Computed values

Crystal  Symmetry  Case  Theory  Remark  Result  expt.
Ge<sub>2</sub>Si<sub>3</sub>  Imma, #74  biaxially strained by +2% in the (010) plane  DFT-HSE06  -  theoretical smallest direct gap 0.977 eV  -
Zn<sub>2</sub>Pd<sub>3</sub>AgCa<sub>4</sub>  C2, #5  -  DFT-PBEsol  -  N(E) within ~0.2 eV of E<sub>F</sub> 0.435 states/eV per atom; G<sub>Hill</sub> 27.68 GPa; Young's modulus (Voigt–Reuss–Hill average) 72.74 GPa; Poisson's ratio (Voigt–Reuss–Hill average) 0.314; aggregate compressional wave velocity V<sub>P</sub> 4.263 km/s; speed of sound (shear waves, polycrystal) 2.220 km/s  -
Al<sub>2</sub>Ni<sub>2</sub>RhCu  Amm2, #38  -  DFT (LDA)  doubtful: it includes the strain energy of another functional's geometry  ΔE<sub>f</sub> -0.45 eV per atom  -
MgZn5Se2Te4  P3m1  -  AM05  -  ΔE<sub>f</sub> -0.52 eV per atom  -
Ga<sub>2</sub>ZnCu<sub>9</sub>  P4/mmm, #123  -  mTASK  -  N(E) within ~0.4 eV of E<sub>F</sub> 0.233 states/eV per atom  -
CoMn<sub>4</sub>Ti<sub>5</sub>  P4/mmm, #123  -  DFT-r2SCAN  -  N(E) within ~0.2 eV of E<sub>F</sub> 0.919 states/eV per atom  -
Ti<sub>4</sub>K<sub>2</sub>O<sub>9</sub>  C2/m, #12  at 16 GPa  DFT-r2SCAN  -  theoretical smallest direct gap 3.637 eV  Ti4K2O9 (C2/m) at ambient pressure: band gap 3.54 eV (optical absorption edge)
Pt<sub>5</sub>ScSb  P4/mmm, #123  +2.4% axial strain in the [100] direction  DFT-PBEsol  -  mean atomic volume 17.1 Å³/atom  -
PtTi<sub>2</sub>Se<sub>6</sub>  C2/m, #12  at 6 GPa  OFR2  -  theoretical E<sub>g</sub> 0.00 eV  -
Ca3LaTe4  Cmmm  on the lattice of Ca3LaSe4  vdW-DF2  -  theoretical E<sub>g</sub> 0.00 eV  -
Lu3Ru2Pt  P4/mmm  -  DFT-r2SCAN  -  N(E) within ~0.2 eV of E<sub>F</sub> 0.410 states/eV per atom  -
SnCa<sub>2</sub>GeO<sub>6</sub>  I4/m, #87  cell parameters taken from Ca<sub>2</sub>TiGeO<sub>6</sub>  DFT-HSE06  -  E<sub>onset</sub> (α = 10 μm⁻¹) 6.158 eV; reflectivity at 589 nm 8.900 %; n at 589 nm 1.850; k (589 nm) 0.000; n at 193 nm 2.109; k (193 nm) 0.176  -
Ta3AgAu  Fmm2  I4mm order  PET-OMAD-S (machine-learned potential)  -  mean atomic volume 17.2 Å³/atom  -
Co<sub>6</sub>HfGe<sub>6</sub>  P6/mmm, #191  biaxially strained by -0.8% in the (10-10) plane  DFT-r2SCAN  -  mean atomic volume 12.7 Å³/atom  -
CaP2O4  I4/mmm  -  SCAN  -  theoretical smallest direct gap 1.345 eV  -
Ni12AlSi3  P4/mmm  +1.5% uniaxial strain along [001]  DFT-PBEsol  -  N(E) within ~0.4 eV of E<sub>F</sub> 0.799 states/eV per atom; total energy per atom referenced to zero strain 1.481 meV atom⁻¹; uniaxial stress (tension positive) 3.181 GPa  -